Calculated properties

* rock salt mercuric oxide (space group Fm-3m, #225): PET-OMAD-S (machine-learned potential) volume 14.1 Å³ per atom [experiment: HgO (Imm2): volume = 16.13 Å³/atom (diffraction)]
* BiTeF (space group P3m1, #156): SevenNet-0+D3(BJ) (machine-learned potential) (remark: doubtful: it relaxed to a cell whose proportions differ from the given one's by over 8%; without LO-TO splitting) top optical phonon 171 cm⁻¹
* ordered Cd<sub>0.6</sub>Hg<sub>0.4</sub>S (space group I-4m2, #119): mBEEF (remark: doubtful: it includes the strain energy of another functional's geometry) energy of formation -0.51 eV per atom
* TiHfN<sub>2</sub>S (space group I4mm, #107): LDA (remark: without LO-TO splitting) top optical phonon 686 cm⁻¹
* AgYSrTe<sub>3</sub> (space group Cmcm, #63): HSE12s+SOC calculated smallest direct gap 1.460 eV
* Pt2CuGa (space group Cmmm): PBEsol energy of formation -0.45 eV per atom
* AlGaCu<sub>2</sub>Te<sub>4</sub> (space group I-4, #82): ωB97X calculated band gap 5.66 eV [experiment: AlGaCu2Te4 (alloy, I-42d): band gap = 1.65 eV (film, optical absorption)]
* Rh<sub>2</sub>SrB<sub>2</sub>N (space group I4/mmm, #139): SevenNet-l3i5 (machine-learned potential) lowest optical phonon at the zone centre (negative if imaginary) 106.2 cm⁻¹
* Pd2Cl5F3 (space group Cm): PET-MAD-S 1.6 (machine-learned potential) energy of formation -0.75 eV per atom
* AlGaBeTe<sub>4</sub> (space group I-4, #82), +1.6% biaxial (001) strain at constant perpendicular cell length: r²SCAN energy relative to the unstrained cell 3.962 meV/atom, mean in-plane stress, positive in tension 1.312 GPa
* Zr<sub>4</sub>Si<sub>2</sub>CN (space group P-3m1, #164): PBEsol lowest optical phonon at the zone centre (negative if imaginary) 86.97 cm⁻¹
* TiVSiC<sub>3</sub> (space group P3m1, #156), strained +2.4% in shear between [11-20] and [1-100]: PET-OMAD-S (machine-learned potential) lowest optical phonon at the zone centre (negative if imaginary) 114.4 cm⁻¹
* NiAg4Sn (space group C2/m), on the lattice of PdAg4Sn: BEEF-vdW density of states within about 0.2 eV of the Fermi level 0.453 states/eV per atom
* WMoO4 (space group Cmmm): r²SCAN lattice constant a 6.972 Å, lattice constant b 7.002 Å, lattice constant c 2.695 Å, density 8.677 g/cm³, mean distance to the nearest neighbour 1.963 Å, shortest distance from O to its first shell of neighbours 1.941 Å
* SnCaSeO<sub>6</sub> (space group P312, #149): r²SCAN density 4.884 g/cm³, mean distance to the nearest neighbour 1.903 Å, lattice constant a 5.119 Å, lattice constant c 5.001 Å, mean distance from the Sn site to its 6 nearest neighbours 2.055 Å
* Ni6SnSb (space group P-6m2): PBEsol lowest optical phonon at the zone centre (negative if imaginary) 105.6 cm⁻¹
* GeTiO<sub>3</sub> (space group R-3, #148): HISS volume 14.9 Å³ per atom
* InGa3PSb2As (space group Pmm2), -1% uniaxial strain along [001]: SevenNet-l3i5 (machine-learned potential) lowest optical phonon at the zone centre (negative if imaginary) 56.43 cm⁻¹
* CuAlTe<sub>2</sub> (copper aluminum ditelluride) (space group R3m, #160), under uniaxial strain of +4.5% in the [1-100] direction: r²SCAN volume 28.0 Å³ per atom
* V<sub>2</sub>Na<sub>2</sub>MgBaO<sub>8</sub> (space group P-3, #147): HSE06 (remark: without LO-TO splitting) top optical phonon 930 cm⁻¹
* Pb<sub>4</sub>MgTe<sub>3</sub>SSe (space group Cm, #8): PET-OMAD-S (machine-learned potential) bulk modulus 44 GPa
* Ba3Ca3SeS5 (space group Cm): HSE06 volume 28.3 Å³ per atom
* MgTi<sub>2</sub> (space group Cmcm, #63), lattice fixed to that of Ti<sub>2</sub>In: HISS+SOC calculated band gap 0.00 eV
* Si<sub>7</sub>C (space group Amm2, #38), biaxial ε<sub>∥</sub> = -1%, (010) plane: MACE-MPA-0 (machine-learned potential) energy relative to the unstrained cell 1.682 meV/atom, mean in-plane stress, positive in tension -1.515 GPa